Computed values

HgFI [P-4m2] by HSE06@PBE → calculated smallest direct gap 1.445 eV
In2ScAlO6 [R-3, no. 148] by SevenNet-l3i5 (machine-learned potential) → elastic constant C44 65.80 GPa, Poisson's ratio (Hill average) 0.267, longitudinal speed of sound in a polycrystal 6.687 km/s, transverse speed of sound in a polycrystal 3.773 km/s, elastic Debye temperature 552.4 K
Y2O3 [R-3c, no. 167] by PBE → lowest optical phonon at the zone centre (negative if imaginary) 143.5 cm⁻¹, mean electronic relative permittivity 4.140, long-wavelength refractive index (mean over directions) 2.035, birefringence (extraordinary less ordinary index) -0.058; vs measured: Y2O3 (Ia-3): electronic permittivity 3.72 (square of refractive index), refractive index 1.87 (at 5000 nm)
InN [F-43m, no. 216] by GFN1-xTB (tight binding) → energy relative to the wurtzite structure -9.41 meV/atom
Ge5Si9 [R3m, no. 160], -1.5% (0001) biaxial strain by MACE-MPA-0 (machine-learned potential) → energy relative to the unstrained cell 5.646 meV/atom, mean in-plane stress, positive in tension -2.886 GPa
InAlP2 [P-4m2, no. 115], (001) in-plane biaxial strain of +1.6%, no out-of-plane cell relaxation by PET-MAD-S 1.6 (machine-learned potential) → energy relative to the unstrained cell 5.680 meV/atom, mean in-plane stress, positive in tension 2.401 GPa
Pt2Si [P6_3/mmc, no. 194] by SevenNet-0 (machine-learned potential) (remark: doubtful: it relaxed to a cell whose proportions differ from the given one's by over 8%) → volume 14.8 Å³/atom; vs measured: Pt2Si (I4/mmm): volume 15.49 Å³/atom (diffraction)
Au4In7Sb [Amm2, no. 38] by PET-OMAD-S (machine-learned potential) → lowest optical phonon at the zone centre (negative if imaginary) 24.82 cm⁻¹
Sr2OCl2 [Cmmm, no. 65] by r2SCAN → density 3.619 g/cm³, mean distance to the nearest neighbour 2.706 Å, lattice constant a 5.064 Å, lattice constant b 13.68 Å, lattice constant c 3.473 Å, mean distance from the Cl site to its 12 nearest neighbours 3.304 Å
SiGeO4 [P2_1/c, no. 14] by r2SCAN → volume 8.5 Å³/atom
WMo3 [Cmmm] by SevenNet-l3i5 (machine-learned potential) → volume 16.0 Å³/atom
ZnCdCu4O6 [Cm, no. 8] by PBE → density of states within about 0.4 eV of the Fermi level 0.349 states/eV per atom
corundum-type In2O3 [R-3c], -1% biaxial strain in the (0001) plane by PBE → strain normal to the (0001) plane 1.027 %
Li2ZnTiH8 [P-1, no. 2], [001] axis strained uniaxially by -3% by PBEsol → longest distance from H to its first shell of neighbours 2.362 Å, mean transverse strain 0.462 %
TiCo [Pm-3m, no. 221], +1.5% (001) biaxial strain by vdW-DF-cx (remark: doubtful) → energy relative to the unstrained cell 2.421 meV/atom, mean in-plane stress, positive in tension 2.057 GPa
KBe2BO3F2 [R32, no. 155] by GW (G₀W₀@PBE) → calculated band gap 9.27 eV; vs measured: optical gap 8.43 eV (UV absorption edge)